Calculated properties

Formula  Space group  experiment  Functional  Theoretical band gap Eg [eV]
Bi7TaSi8O28  P1  -  HSE06 hybrid DFT  2.38
enargite-type Cu3PSe4  -  optical gap 1.4 eV (at room temperature, by diffuse reflectance, on a powder)  DD-r2SCANH with spin-orbit coupling  0.79